DFT results

[MS2] TiSn2SSe5 (space group P3m1): hole effective mass (harmonic mean over directions) = 0.205 m₀
[MACE-MPA-0 (machine-learned potential)] Ti2Zr2MoC5 (space group R3m), +3% biaxial (0001) strain at constant perpendicular cell length: E_strained − E_unstrained = 35.92 meV atom⁻¹, half-trace of the in-plane stress tensor (compression negative) = 16.04 GPa
[GFN1-xTB (tight binding)] α-Ti (space group P63/mmc), +1.5% biaxial strain in the (0001) plane: lowest Γ-point phonon frequency excluding acoustic modes (imaginary reported as negative) = 154.5 cm-1
[GW (G0W0@LDA)] CsF (space group F-43m): computed min. direct gap = 8.369 eV
[LDA] B2NP (space group P-6m2) (remark: without LO-TO splitting): top zone-centre optical mode = 1367 cm-1
[PBEsol0] Al4PAs3 (space group Amm2), on the lattice of Ga4PAs3: computed min. direct gap = 2.816 eV
[PBE+U] CsCrOF3 (space group Pbam): volume = 18 Å^3/atom
[WC] AlB2-type VB2 (space group P6/mmm): electronic DOS in a window of about ±0.2 eV centered on the Fermi energy = 0.403 states/eV per atom, mean magnitude of the group velocity on the Fermi surface = 4.947 10⁵ m/s
[rev-vdW-DF2] NiPS3 (space group C2/m): volume = 18 Å^3/atom
[r²SCAN] Mo2GeSi3 (space group Amm2), +1.6% strain along the [100] axis, no transverse cell relaxation: average nearest-neighbor distance = 2.600 Å, shortest center-to-vertex distance in the Mo coordination polyhedron = 2.607 Å, first-shell Mo bond distance (max.) = 2.707 Å
[LDA] Al2PAs (space group R3m), +3% strain along the [0001] axis, no transverse cell relaxation: hole effective mass (harmonic mean over directions) = 0.272 m₀, E_strained − E_unstrained = 9.250 meV atom⁻¹, uniaxial tensile stress (negative in compression) = 4.590 GPa
[GGA-PBE] NaNdZr2O6 (space group Fm-3m): electronic DOS in a window of about ±0.2 eV centered on the Fermi energy = 0.847 states/eV per atom, spin polarization P close to the Fermi level = 88.72 %, maximum atom-resolved spin moment = 2.998 μB
[PET-MAD-S 1.6 (machine-learned potential)] Al4C2Si (space group R3m) (remark: doubtful: it relaxed to a cell whose proportions differ from the given one's by over 8%): elastic modulus C44 = 17.59 GPa, Hill-averaged Poisson ratio = 0.351, polycrystalline longitudinal sound velocity = 7.307 km s⁻¹, polycrystalline transverse sound velocity = 3.501 km s⁻¹, θD from elastic constants = 489.9 K
[SCAN] W5Ge3Si7 (space group Fmm2), +2.25% biaxial strain in the (001) plane: electronic DOS in a window of about ±0.4 eV centered on the Fermi energy = 0.135 states/eV per atom
[GGA-PBE] MoIr2B4 (space group Immm), on the lattice of MoCo2B4: average nearest-neighbor distance = 1.921 Å, mean bond length between the Ir site and its 7 nearest neighbours = 2.171 Å
[GGA-PBEsol] GeBiSbTe4 (space group R3m), +2% equibiaxial strain in (0001): strain along the (0001) plane normal = -2.291 %
[GFN1-xTB (tight binding)] GeSi7C8 (space group R3m), +1.6% biaxial (0001) strain at constant perpendicular cell length: computed min. direct gap = 2.812 eV
[revPBE] t-ZrO2: volume = 12 Å^3/atom [expt.: volume 11.13 Å³/atom (diffraction)]
[GGA-PBEsol] TaNbO5 (space group P2/m), -1.5% biaxial strain in the (001) plane: first-shell O bond distance (max.) = 2.110 Å, strain along the (001) plane normal = 1.874 %
[r²SCAN] HgV2P4O14 (space group P-1), -2% equibiaxial strain in (010): cell length a = 4.735 Å, b-axis lattice constant = 7.040 Å, lattice parameter c = 7.886 Å, crystal density = 4.310 g/cm^3, average nearest-neighbor distance = 1.590 Å, shortest center-to-vertex distance in the V coordination polyhedron = 1.924 Å [expt.: HgV2P4O14 (P-1): a = 4.848, b = 6.892, c = 8.077 Å (single crystal, single-crystal X-ray diffraction, on the paper's own axes)]
[GGA-PBE] InGaO3 (space group R32): formation energy = -1.6 eV per atom
[PBE+U] CsVO3 (space group Pbcm): maximum atom-resolved spin moment = 0.000 μB
[r²SCAN] Sc2InGaO6 (space group R3), +1.5% equibiaxial strain in (0001) (remark: doubtful): hole effective mass (harmonic mean over directions) = 2.430 m₀
[MACE-MPA-0 (machine-learned potential)] Pb3SeTe2 (space group P-6m2): volume = 34 Å^3/atom
[r²SCAN] CuScO2 (space group R-3m), constrained to the CuInO2 lattice: computed min. direct gap = 2.477 eV [expt.: unstrained CuScO2 (3-layer polytype, R-3m): optical gap 3.88 eV (powder, UV-vis absorption spectra)]
[GGA-PBE] LuScTa2O8 (space group P2), +1.6% equibiaxial strain in (001): computed bandgap = 4.1 eV
[r²SCAN] TiSiO4 (space group P2) (remark: doubtful): hole effective mass (harmonic mean over directions) = 2.247 m₀
[MACE-MPA-0 (machine-learned potential)] Ti3CrW2N6 (space group P-6): B0 = 260 GPa
[GGA-PBEsol] K2VNbO6 (space group Fm-3m) (remark: without LO-TO splitting): top zone-centre optical mode = 845 cm-1
[optB88-vdW] PdCoO2 delafossite, external pressure of 6 GPa: volume = 10 Å^3/atom
[vdW-DF-cx] δ-VN: volume = 9 Å^3/atom [expt.: volume 8.77 Å³/atom (diffraction)]
[GGA-PBE] LiPd4AgAl2 (space group R-3m) (remark: doubtful: it includes the strain energy of another functional's geometry): formation energy = -0.6 eV per atom